Task: estimate the DFT-PBEsol result for WFeRu6 (space group P4/mmm) (remark: not the ground state).
Answer: density of states within about 0.4 eV of the Fermi level 1.124 states/eV per atom, shear modulus (Hill average) 159.7 GPa, Young's modulus (Hill average) 409.4 GPa, highest zone-centre vibration of the computed cell 222.8 cm⁻¹, largest spin moment on one atom 1.760 μB and Poisson's ratio (Hill average) 0.282

Task: estimate the DFT-PBEsol result for Hf₅ZrSe₈ (space group No. 1) (+1% uniaxial strain parallel to [001]).
Answer: density of states within about 0.4 eV of the Fermi level 0.502 states/eV per atom, energy relative to the unstrained cell 0.754 meV/atom and uniaxial stress, positive in tension 1.074 GPa

Q: What does DFT-HSE06 give for NbRu₅CoAl₅ (space group No. 119) (at p = 3 GPa)?
A: The density of states within about 0.4 eV of the Fermi level is 0.322 states/eV per atom.

Task: estimate the AM05 result for USb₂ (space group No. 129).
Answer: density of states within about 0.4 eV of the Fermi level 2.194 states/eV per atom and largest spin moment on one atom 1.804 μB
Experimentally, it has an ordered moment of 1.88 μB (for U).